Calculated properties

According to HSE06, AuRbCl4 (C2/c) has a calculated minimum direct energy gap of 3.20 eV.

At the HSE06 level, In5P3S3 (Pmm2) shows a calculated minimum direct energy gap of 1.73 eV.

At the r²SCAN+D4 level, AlCl3 (C2/m) shows a calculated minimum direct energy gap of 5.94 eV.

At the HSE06 level, Lu4Al2O9 (P21/c) shows a calculated minimum direct energy gap of 5.76 eV, a ρ of 7.64 g/cm^3 and an energy relative to the most stable decomposition products of 30 meV atom⁻¹.

According to HSE06, Ga2TlClF6 (Cm) has a calculated minimum direct energy gap of 4.99 eV.

According to HSE06, AgTbBaS3 (C2/m) (remark: 4f levels left out) has a calculated minimum direct energy gap of 1.82 eV.

At the HSE06 level, CuLi2Cl4 (C2/m) shows a calculated minimum direct energy gap of 3.07 eV.

At the HSE06 level, Ca2NF (Fd-3m) shows a calculated minimum direct energy gap of 3.00 eV.

According to r²SCAN+rVV10, MnSc2S4 (Fd-3m) has a calculated minimum direct energy gap of 1.52 eV.

As measured, LaYS3 (P21/m) has a band gap of 2.0 eV (at an unstated temperature). According to HSE06, LaYS3 (Cmc21) has a calculated minimum direct energy gap of 1.97 eV.

According to HSE06, CuLi3I4 (P-43m) has a calculated minimum direct energy gap of 4.20 eV.

According to r2SCAN, TaAcO4 (C2/c) has a calculated minimum direct energy gap of 5.04 eV.

At the r²SCANh level, NbScSr2O6 (Fm-3m) shows a calculated minimum direct energy gap of 4.13 eV, a ρ of 5.16 g/cm^3 and an energy relative to the most stable decomposition products of 20 meV atom⁻¹.

At the HSE06 level, CdCsAs (P-6m2) shows a calculated minimum direct energy gap of 0.59 eV.

According to r²SCAN+rVV10, Cu2Pb7O8Br2 (Cm) has a calculated minimum direct energy gap of 1.02 eV.

At the HSE06 level, WBaO4 (Cmcm) shows a calculated minimum direct energy gap of 6.28 eV.

According to HSE06, SnNaP (P6_3mc) has a calculated minimum direct energy gap of 1.79 eV and a ρ of 3.74 g/cm^3.

At the HSE06 level, CaCsCl3 (P6_3/mmc) shows a calculated minimum direct energy gap of 6.43 eV.

Measurements on WCaSr2O6 (P21/c) find a band gap of 3.51 eV (double perovskite, powder, optical gap quoted from earlier work). According to HSE06, WCaSr2O6 (P2_1/c) has a calculated minimum direct energy gap of 4.70 eV and a calculated band gap with SOC of 4.61 eV.

At the HSE06 level, IrLaO3 (Pnma) shows a calculated minimum direct energy gap of 2.30 eV.

When ZnSnO3 (R3c) is measured, the band gap is 3.4 eV. At the HSE06 level, LiNbO3-type ZnSnO3 (R3c) shows a calculated minimum direct energy gap of 3.21 eV.

At the HSE06 level, Ag3I2Br (P-3m1) shows a calculated minimum direct energy gap of 2.14 eV.

Measurements on Ho2S3 (monoclinic, P21/m) find a band gap of 2.58 eV. At the HSE06 level, Ho2S3 (R-3c) (remark: 4f levels left out) shows a calculated minimum direct energy gap of 3.66 eV.

According to HSE06, GeNCl (Pca2_1) has a calculated minimum direct energy gap of 4.85 eV.